First-principles data

triclinic Ba₁₂NiRu₃O₂₈ (space group P1)
functional: HSE
calculated minimum direct band gap: 0.26 eV

rhombohedral YBiO₃ (space group R3c)
functional: HSE
calculated minimum direct band gap: 4.70 eV
calculated fundamental gap including spin–orbit effects: 4.15 eV
theoretical density: 7.03 g/cm^3
formation energy ΔE_cp relative to the most competing phases: 64 meV per atom
experiment: YBiO3 (defective fluorite-type cubic, Fm-3m): smallest direct gap 3.6 eV (film, spectroscopic ellipsometry and optical transmission)

monoclinic GdCuS₂ (space group P2₁/c)
functional: HSE
calculated minimum direct band gap: 2.18 eV

tetragonal Ra₃Sn₂O₇ (space group I4/mmm)
functional: HSE
calculated minimum direct band gap: 3.32 eV

spinel MnRh₂O₄
functional: r²SCAN+U
calculated minimum direct band gap: 1.31 eV

trigonal Pb₂Sb₂Te₅ (space group P3̄m1)
functional: HSE
calculated minimum direct band gap: 0.69 eV
calculated fundamental gap including spin–orbit effects: 0.14 eV

orthorhombic La₂SnO₅ (space group Pnma)
functional: HSE
calculated minimum direct band gap: 4.63 eV
calculated fundamental gap including spin–orbit effects: 4.56 eV

trigonal BaSn₃O₄ (space group P3̄m1)
functional: HSE
calculated minimum direct band gap: 2.14 eV